crystal, symmetry, case, lab value, method, average volume per atom [A^3/atom]
MgBa2SeO6, No. 225, -1.2% (001) biaxial strain, -, DFT (LDA), 12.0
NiCoTa, No. 63, -, -, DFT (r2SCAN), 12.7
Hg3Be4S6Se, No. 160, -, -, DFT-PBEsol, 19.0
RbAsF4, No. 5, -, -, DFT-PBEsol, 18.9
CSe2, P42/mnm, at 2 GPa, -, rVV10, 25.2
CoCr8, No. 139, [100] axis strained uniaxially by -2.4%, -, DFT-PBEsol, 11.0
Ru2ScKO6, No. 123, at a pressure of 6 GPa, -, DFT (r2SCAN), 11.2
zinc-blende indium(III) antimonide, No. 216, +0.8% (110) biaxial strain, unstrained InSb (F-43m): volume 34.12 Å³/atom (diffraction), DFT (LDA), 34.0